Computed values

When ordered PbSi1.5Ge2.5 (I-4m2, #119) (cell parameters taken from Sn2Si3Ge5) is calculated with DFT-PBEsol, the density of states N(E) averaged over approximately EF ± 0.2 eV is 0.084 states/eV per atom. We ran DFT-PBE on SnO2 (Cc, #9) and found that its Sn-site bond length averaged over the 4 nearest neighbours is 1.959 Å. We ran DFT-PBE on Tm2Cu9Mn3P7 (Pm) and found that its volume per atom is 14 A^3/atom. We ran DFT-PBEsol on VMnAl2B2 (Amm2, #38) and found that its total magnetic moment per atom is 0.1 Bohr magnetons per atom. We ran PET-OMAD-S (machine-learned potential) on In2GaAl2N5 (R3m) and found that its ΔEf is -0.6 eV per atom. We ran PBE+D3(BJ) on WMoN2Br2 (P-6m2, #187) (at 5 GPa) and found that its volume per atom is 14 A^3/atom. When Pb4S2SeTe (P2/m, #10) (biaxially strained by -1.5% in the (001) plane, cell otherwise fixed) is calculated with DFT-PBE, the calculated smallest valence-to-conduction band gap at the same k-point is 0.220 eV. We ran PET-OMat-S (machine-learned potential) on AuCdSn2 (P-3m1, #164) and found that its elastic stiffness c44 is 7.08 GPa. When Ga3PAs2 (P3m1) is calculated with DFT-HSE06, the calculated smallest valence-to-conduction band gap at the same k-point is 1.427 eV. When SnCuO2 (P4mm, #99) is calculated with r2SCAN+rVV10, the mean Fermi velocity ⟨vF⟩ is 4.583 10⁵ m/s. We ran CHGNet 0.3.0 (machine-learned potential) on hcp Tc (P63/mmc, #194) (at 10 GPa) and found that its volume per atom is 14 A^3/atom. When Tc (P63/mmc) at ambient pressure is measured, the volume is 14.30 Å³/atom (diffraction). When SiO2 (C2/c, #15) (uniaxially strained by +1.5% along [001]) is calculated with DFT-PBE, the volume per atom is 16 A^3/atom. Measurements on unstrained SiO2 (C2/c) find a volume of 17.22 Å³/atom (diffraction).